Task: estimate the PBEsol result for TaPt₂ [Cmcm, orthorhombic].
Answer: V/N 15.9 Å³ per atom
In the lab, TaPt2 (Cmcm) shows a volume of 15.90 Å³/atom (diffraction).

Task: estimate the PBEsol result for Nb₅CrW₄ [Cm, monoclinic].
Answer: V/N 16.1 Å³ per atom

Q: What does PBEsol give for Ba₄Zn₂Bi₃Sb [Cm, monoclinic]?
A: The V/N is 36.4 Å³ per atom.

Task: estimate the r2SCAN+rVV10 result for LiNi₂Cu₉ [P-3m1, trigonal].
Answer: V/N 11.1 Å³ per atom

Task: estimate the MACE-MPA-0 (machine-learned potential) result for Fe2CuCo2Pt4 [C2/m].
Answer: V/N 13.6 Å³ per atom

Q: What does PBEsol give for CaP [P-62m, hexagonal]?
A: The V/N is 23.4 Å³ per atom.

Task: estimate the SevenNet-l3i5 (machine-learned potential) result for Y₂Mg₃Ge₂ [P-1, triclinic].
Answer: V/N 22.7 Å³ per atom

Q: What does PBEsol give for CoNiSi₂ [P2₁, monoclinic]?
A: The V/N is 10.8 Å³ per atom.

Task: estimate the r2SCAN result for Sc₂Al₃Si₂ [C2/m, monoclinic].
Answer: V/N 16.9 Å³ per atom

Q: What does HSE06 give for Sc₂BiS [C2/m, monoclinic]?
A: The V/N is 21.7 Å³ per atom.

Task: estimate the PBEsol result for Sc₂TiNbGe₂ [P-4m2, tetragonal].
Answer: V/N 18.2 Å³ per atom

Q: What does r2SCAN give for TiMo₂Si₂Ge₄ [C2, monoclinic]?
A: The V/N is 14.7 Å³ per atom.